r2SCAN+rVV10 gives Sr4Bi2O (#107) a mean atomic volume of 31.2 Å^3/atom. r²SCAN gives CuAl2-type dimanganese boride a mean atomic volume of 9.2 Å^3/atom. Experimentally, Mn2B (I4/mcm) has a volume of 9.29 Å³/atom (diffraction). r2SCAN+rVV10 gives BaSrMgS3 (#62) a mean atomic volume of 25.7 Å^3/atom. r²SCAN predicts that Ca2Cu2In (#71) has a mean atomic volume of 22.3 Å^3/atom. r2SCAN+rVV10 predicts that TlPbPrBr6 (P-31c) has a mean atomic volume of 38.3 Å^3/atom. r2SCAN+rVV10 predicts that C11H13NO3S (#2) has a mean atomic volume of 8.8 Å^3/atom. r2SCAN+rVV10 predicts that Cd2As3I (#15) has a mean atomic volume of 26.6 Å^3/atom. In the lab, it shows a volume of 26.35 Å³/atom (diffraction). r²SCAN gives Fe5Co4Ge (#12) a mean atomic volume of 11.5 Å^3/atom. r2SCAN+rVV10 predicts that Ce3TcI3 (P21/m) has a mean atomic volume of 35.0 Å^3/atom. r²SCAN gives SrCuSi2 (#11) a mean atomic volume of 19.3 Å^3/atom. r2SCAN+rVV10 gives K2Au2P2Se6 (#12) a mean atomic volume of 26.6 Å^3/atom. r²SCAN predicts that PdPt4 (#71) has a mean atomic volume of 15.2 Å^3/atom. r²SCAN predicts that Ta2Nb3W2 (#12) has a mean atomic volume of 17.3 Å^3/atom. r2SCAN+U gives Rb2TlV2F7 (#139) a mean atomic volume of 16.2 Å^3/atom. r2SCAN+rVV10 gives SnBrCl (#62) a mean atomic volume of 28.4 Å^3/atom. r²SCAN predicts that CaMgZn (#62) has a mean atomic volume of 24.5 Å^3/atom.